1. Zr3RhO (Cmcm): DFT-PBEsol volume 16.3 Å³/atom
2. NaLi2NbO4 (I-42m): DFT-HSE06 volume 12.2 Å³/atom
3. NH4HPCl3 (P2_1): r2SCAN+D4 volume 15.8 Å³/atom
4. LiLaAu4O8 (Pmm2): DFT-r2SCAN volume 14.6 Å³/atom
5. Nb2CCl2 MXene (P-3m1): r2SCAN+rVV10 volume 17.0 Å³/atom
6. EuGaBO4 (P6_3): DFT-r2SCAN volume 12.0 Å³/atom
7. Li7Fe6O12F (R-3): r2SCAN+U volume 8.9 Å³/atom
8. HfO2 (Pnma): DFT-r2SCAN volume 11.1 Å³/atom; vs observed: HfO2 (P21/c): volume = 11.53 Å³/atom (diffraction)